First-principles data

With HSE, we obtain for RbIn5S8 (rubidium indium sulfide) [C2/m] a theoretical max. energy gap near E_F of 2.372 eV and a theoretical HOMO-LUMO gap of 2.372 eV. With r²SCAN, we obtain for substitutional Sb on the Sn site (Sb_Sn) in Hf1 S7 Se1 Sn3 [R3m] (1 in 12) a theoretical max. energy gap near E_F of 0.482 eV and a theoretical HOMO-LUMO gap of 0.000 eV. With r²SCANh, we obtain for CsCdZn3As3 (cesium cadmium zinc arsenide) [Pmm2] a theoretical max. energy gap near E_F of 0.746 eV and a theoretical HOMO-LUMO gap of 0.746 eV. Calculations on substitutional In on the Cd site (In_Cd) (next to 2 S and 2 Se) in Cd3 S3 Se1 Zn1 [Amm2] (1 in 12) with HSE yield a theoretical max. energy gap near E_F of 1.684 eV and a theoretical HOMO-LUMO gap of 0.000 eV. With HSE, we obtain for substitutional Zn on the Cd site (Zn_Cd) (site 1 of 7) in Cd7 S6 Se1 [R3m] (1 in 21) a theoretical max. energy gap near E_F of 1.739 eV and a theoretical HOMO-LUMO gap of 1.739 eV. Calculations on substitutional In on the Ge site (In_Ge) in Ge2 N2 O1 [Cmc21] (1 in 16) with GGA-PBEsol yield a theoretical max. energy gap near E_F of 2.427 eV and a theoretical HOMO-LUMO gap of 0.000 eV. Calculations on a neutral Ga vacancy (site 5 of 6) in Ga6P5Sb [P3m1] (48-atom cell) with HISS (remark: doubtful: the moment doesn't fit the electron count, so bands are partly filled on this k-mesh) yield a theoretical max. energy gap near E_F of 0.377 eV, a theoretical HOMO-LUMO gap of 0.000 eV, a net magnetic moment of the simulation cell (spin only) of 2 μB and a max. atomic spin moment m_s of 0.354 μB. With HSE, we obtain for substitutional Bi on the Zr site (Bi_Zr) in SnZrS3 (tin zirconium sulfide) [Pnma] (1 in 8) a theoretical max. energy gap near E_F of 1.278 eV and a theoretical HOMO-LUMO gap of 0.000 eV. In experiments on undoped SnZrS3 (Pnma), the band gap is 1.16 eV (powder, optical measurement).